Simulation summary

LaZnAl in P4/nmm / HSE06 / volume per atom: 24.1 A^3/atom
TaAlCo4 in F-43m, keeping the TaNiCo4 lattice / r²SCAN / theoretical bandgap energy: 0.00 eV
VFeCoGa in F-43m / LDA / average DOS within approximately ±0.2 eV of the Fermi level: 1.085 states/eV per atom / Fermi velocity averaged over the Fermi surface: 1.427 10⁵ m/s / spin polarization around the Fermi energy: 44.21 % / largest on-site spin moment: 0.406 μB
Hf2CTe in R-3m / PBEsol / bulk elastic modulus: 150 GPa
Mg2HgZnS4 in I-42m / vdW-DF2 / formation energy per atom: -1.13 eV atom⁻¹
Zr3Rh2AuAl3 in P-62m / PBEsol / volume per atom: 17.3 A^3/atom
Sr2CdO3 in Immm / PBEsol / bulk elastic modulus: 90 GPa
In2ZrH6 in P-3m1 / r2SCAN+rVV10 / volume per atom: 10.4 A^3/atom
SiO2 in C222_1 / r2SCAN+rVV10 (remark: doubtful: it includes the strain energy of another functional's geometry) / formation energy per atom: -3.07 eV atom⁻¹; vs experiment: SiO2 (P3221): formation enthalpy = -910.6 kJ/mol (298.15 K, CODATA key value)
SnSi2 in Imma, at 1 GPa / PBEsol / volume per atom: 23.7 A^3/atom
La2PtSn3 in Imm2 / HISS / theoretical bandgap energy: 0.00 eV
Ag5Pt in Cmmm, keeping the Rh5Pt lattice / r²SCAN / mean nearest-neighbour distance: 2.702 angstrom / mean bond length between the Ag site and its 12 nearest neighbours: 2.703 angstrom
KPdO6Br in P312 / LDA / formation energy per atom: -0.65 eV atom⁻¹
In2BiSbS2 in Cm, -2% uniaxial strain along [010] / r2SCAN+D3(BJ) / cell parameter a: 12.27 angstrom / lattice constant b: 3.956 angstrom / unit-cell edge length c: 7.915 angstrom / ρ_calc: 5.835 g/cc / mean nearest-neighbour distance: 2.637 angstrom / shortest In nearest-neighbour distance: 2.547 angstrom
TiWN in P31m / PBEsol+DMFT / maximum PM-phase persistent d-shell moment: 0.065 μB / largest equal-time local magnetic moment of any d shell: 1.520 μB / mass enhancement factor: 1.114
3R-NbS2 in R3m / r2SCAN+D3(BJ) / cell parameter a: 3.333 angstrom / unit-cell edge length c: 18.19 angstrom / ρ_calc: 4.471 g/cc / mean nearest-neighbour distance: 2.472 angstrom / average distance from S to its 3 nearest neighbors: 2.472 angstrom; vs experiment: a = 3.329, c = 17.91 Å (3-layer polytype), density = 4.4 g/cm³ (rhombohedral, 298 K)
InTaTe4 in P2/c / MS-B86bl / volume per atom: 31.2 A^3/atom
Pd2AuGaSn in P3m1 / r2SCAN-L / average DOS within approximately ±0.2 eV of the Fermi level: 0.449 states/eV per atom
Na2LiInBr2Cl4 in P1 / HSE06 (remark: doubtful: it includes the strain energy of another functional's geometry) / energy relative to the composition-weighted average of Na2LiInBr6 and Na2LiInCl6 in their R3 forms: 0.393 meV/atom
Ca2Pd3Au in R-3m / PBEsol / elastic constant C33: 190.1 GPa / elastic constant C44: 40.00 GPa / Hill-averaged Poisson ratio: 0.319 / longitudinal wave velocity of the polycrystalline aggregate: 4.370 km/s / transverse sound velocity vt of the polycrystalline aggregate: 2.255 km/s / Debye temperature from elastic constants: 282.2 K
NaLiH2Se2 in P1 / r²SCAN / highest Γ-point phonon frequency of the simulation cell: 2373 cm⁻¹ / energy relative to the composition-weighted average of LiHSe and NaHSe in their Cc forms: -1.408 meV/atom
LaMo2Si2N in I4/mmm / SevenNet-l3i5 (machine-learned potential) / formation energy per atom: -0.61 eV atom⁻¹
Bi2O2Te in I4/mmm, ε_biax = +1.6% in the (001) plane, all other strains zero / HSE06 / theoretical direct gap Eg,dir: 1.483 eV / energy relative to the unstrained structure: 7.019 meV/atom / avg. in-plane stress (+ = tension): 3.366 GPa
CrB2 in R-3m / MACE-MPA-0 (machine-learned potential) (remark: without LO-TO splitting) / maximum zone-center phonon frequency (no LO-TO splitting): 995 cm⁻¹
Hg2GeSiAs4 in I-4, under uniaxial strain of -1% in the [001] direction / PBEsol+D3 / energy relative to the unstrained structure: 0.356 meV/atom / axial stress under uniaxial loading (tensile positive): -0.447 GPa
SrAl2S2Se2 in Cccm / r2SCAN+D4 / reciprocal of the direction-averaged inverse hole effective mass: 0.777 m_e
Na2LiTaS4 in P-42m / HSE06 / formation energy per atom: -1.27 eV atom⁻¹
CsRbNa2Ti2O6 in Amm2, +3.6% uniaxial strain along [100] / PBE0-1/3 / theoretical bandgap energy: 6.84 eV
In3Al2P4Sb in R3m / WC / reciprocal of the direction-averaged inverse hole effective mass: 0.213 m_e
PdNiIn2 in Fm-3m / BEEF-vdW / elastic constant C44: 44.88 GPa / Hill-averaged Poisson ratio: 0.374 / longitudinal wave velocity of the polycrystalline aggregate: 3.856 km/s / transverse sound velocity vt of the polycrystalline aggregate: 1.732 km/s / Debye temperature from elastic constants: 224.6 K
Mg5HgO6 in P4/mmm / MACE-MPA-0 (machine-learned potential) / elastic constant C44: 68.47 GPa / Hill-averaged Poisson ratio: 0.259 / longitudinal wave velocity of the polycrystalline aggregate: 6.271 km/s / transverse sound velocity vt of the polycrystalline aggregate: 3.574 km/s / Debye temperature from elastic constants: 533.9 K
CsRbLi2Hg2Te4 in Cmm2 / rev-vdW-DF2 (remark: doubtful) / reciprocal of the direction-averaged inverse hole effective mass: 1.175 m_e